tetragonal SrPbGe2O6 (P4/mmm) was studied in DFT (PBE), where its calculated band gap equals 0.0 eV.

monoclinic ordered Cd0.75Hg0.25Se (Pm) was studied in DFT (PBE), where its lattice constant a equals 7.169 Å, its lattice constant b equals 4.391 Å, its lattice constant c equals 7.597 Å, its density equals 5.927 g/cm³, its mean distance to the nearest neighbour equals 2.682 Å and its β of the conventional cell equals 90.00 °.

monoclinic In3Ga3As2P4 (Cm) was studied in DFT (PBEsol), where its density equals 4.858 g/cm³, its mean distance to the nearest neighbour equals 2.425 Å, its lattice constant a equals 7.013 Å, its lattice constant b equals 12.15 Å, its lattice constant c equals 7.039 Å and its β of the conventional cell equals 109.4 °.

Neutral antisite Sn on the S sublattice (Sn_S) (next to 1 Sn and 2 Zr) in monoclinic Zr2TiSnS8 (C2/m) (supercell of 24 atoms) was studied in DFT (PBE) (remark: doubtful: the moment doesn't fit the electron count, so bands are partly filled on this k-mesh), where its net spin moment of the cell equals 0.755 μB and its largest spin moment on one atom equals 0.322 μB.

Within PBE+D3, Cl incorporated on the Se sublattice (Cl_Se) in tetragonal BaCu2Se2 (I4/mmm) (1 of 10 replaced) (remark: doubtful: it includes the strain energy of another functional's geometry) is found to have a substitution energy of 0.4 eV.

hexagonal titanium(II) selenide (P63/mmc) was studied in DFT (PBEsol), where its density of states within about 0.2 eV of the Fermi level equals 0.577 states/eV per atom and its mean Fermi velocity equals 2.698 10⁵ m/s.

Within DFT (PBE), the (100) facet of orthorhombic lanthanum lutetium oxide (Pnma) (slab thickness = 9.0 Å) is found to have an electron affinity of 2.2 eV.

A 2D sheet of TaMoSe3S was studied in r2SCAN meta-GGA, where its density of states within about 0.4 eV of the Fermi level equals 0.419 states/eV per atom and its energy of mixing from TaMoSe4 and TaMoS4 as such sheets equals -10.67 meV/atom.

The (11-20) facet of rhombohedral ordered AlP0.2As0.8 (R3m) (slab thickness = 4.0 Å) was studied in rev-vdW-DF2, where its electron affinity equals 3.9 eV.

A (010)-oriented film of iron ditelluride (around 9 angstroms thick, outermost tellurium swapped out for selenium) was studied in DFT-LDA, where its density of states within about 0.2 eV of the Fermi level equals 0.879 states/eV per atom, its spin polarisation near the Fermi level equals -28.32 % and its largest spin moment on one atom equals 1.477 μB.

In experiments on ZnCl2 (Pna21), a = 6.443, b = 7.693, c = 6.125 Å (X-ray diffraction, on the paper's own axes) and the density is 2.98 g/cm³ (δ, calculated from lattice parameters). ZnCl2 (Pna21) was studied in DFT (PBEsol), where its lattice constant a equals 6.376 Å, its lattice constant b equals 7.758 Å, its lattice constant c equals 6.096 Å, its density equals 3.002 g/cm³, its mean distance to the nearest neighbour equals 2.263 Å and its shortest distance between two atoms equals 2.262 Å.

The (010) facet of monoclinic Hf2CoNi3Si4 (Cm) (slab thickness = 5.6 Å) was studied in DFT (PBEsol) (remark: doubtful: the cell's symmetry or starting geometry may have kept it from a lower structure), where its mean distance to the nearest neighbour equals 2.311 Å, its distance between the film's outermost nuclei equals 4.167 Å and its shortest distance between two atoms equals 2.150 Å.